Simulation summary

formula	space group	system	theory	remark	result	expt.
tetragonal Cr-Pd-Pt-Ni compound CrPd<sub>2</sub>PtNi<sub>4</sub>	P4/mmm	-	r2SCAN meta-GGA	not the ground state; doubtful	average volume per atom 12.7 A^3/atom	-
tetragonal Y<sub>2</sub>Sc<sub>3</sub>GaN<sub>6</sub> (yttrium scandium gallium nitride)	P4mm	pressure: 5 GPa	HSE06 hybrid DFT	-	calculated bandgap 1.21 eV	-
orthorhombic La-Ru-Ag compound La<sub>4</sub>RuAg<sub>3</sub>	Pmm2	-	SevenNet-l3i5 (machine-learned potential)	without LO-TO splitting	highest optical phonon frequency at Γ 130 1/cm	-
laitakarite (Bi<sub>4</sub>Se<sub>3</sub>)	R-3m	ε<sub>biax</sub> = -2% in the (10-10) plane	GFN1-xTB (tight binding)	-	average volume per atom 27.1 A^3/atom	unstrained Bi4Se3 (R-3m): volume = 30.08 Å³/atom (diffraction)
orthorhombic CaSc<sub>2</sub>O<sub>4</sub> (calcium scandium oxide)	Pnma	+1.5% [010] uniaxial strain	rigid-ion Morse (force field)	-	average volume per atom 11.9 A^3/atom	unstrained CaSc2O4 (Pnma): volume = 11.80 Å³/atom (diffraction)
orthorhombic Al<sub>4</sub>InP<sub>2</sub>Sb<sub>3</sub>	Imm2	-0.75% [001] uniaxial strain	vdW-DF2	-	hole conductivity effective mass (directional harmonic mean) 0.126 m0; total energy per atom referenced to zero strain 0.287 meV atom⁻¹; axial stress under uniaxial loading (tensile positive) -0.417 GPa	-
cubic Ba<sub>2</sub>BrKO<sub>6</sub>	Fm-3m	-	DFT-LDA	-	conduction-band effective mass 0.57 m0	-
triclinic C<sub>28</sub>H<sub>14</sub>S<sub>2</sub>	P-1	-	vdW-DF3-opt1	-	hole conductivity effective mass (directional harmonic mean) 2.405 m0	-
orthorhombic AgSbSe	Pnma	-	DFT (PBEsol)	-	bulk modulus B 45 GPa	-
tetragonal Rb<sub>2</sub>AgBr<sub>7</sub> (rubidium silver bromide)	I4/mmm	-	rSCAN	-	calculated bandgap 0.79 eV	-
rhombohedral Ba-Rh-Ag compound Ba<sub>4</sub>RhAg<sub>3</sub>	R-3m	-	r2SCAN meta-GGA	-	average volume per atom 31.6 A^3/atom	-
monoclinic C<sub>5</sub>H<sub>5</sub>NO<sub>3</sub>S	P2<sub>1</sub>/c	pressure: 4 GPa	HSE06+D3(BJ)	-	calculated direct band gap 4.218 eV	-
Mg2NiAl	P63/mmc	+0.75% uniaxial strain along [1-100]	DFT-LDA	-	calculated bandgap 0.00 eV	-
tetragonal La<sub>2</sub>Lu<sub>2</sub>In<sub>2</sub>O (lanthanum lutetium indium oxide)	I4/mmm	-	HSE06 hybrid DFT	-	bulk modulus B 63 GPa	-
tetragonal Nb-W-Mo compound Nb<sub>4</sub>W<sub>5</sub>Mo	P4/mmm	-	PET-OMat-S (machine-learned potential)	-	average volume per atom 16.9 A^3/atom	-
Sr2Fe3O5	Cmmm	spins ferromagnetic	DFT (PBEsol)	-	formation enthalpy -1.79 eV/atom	-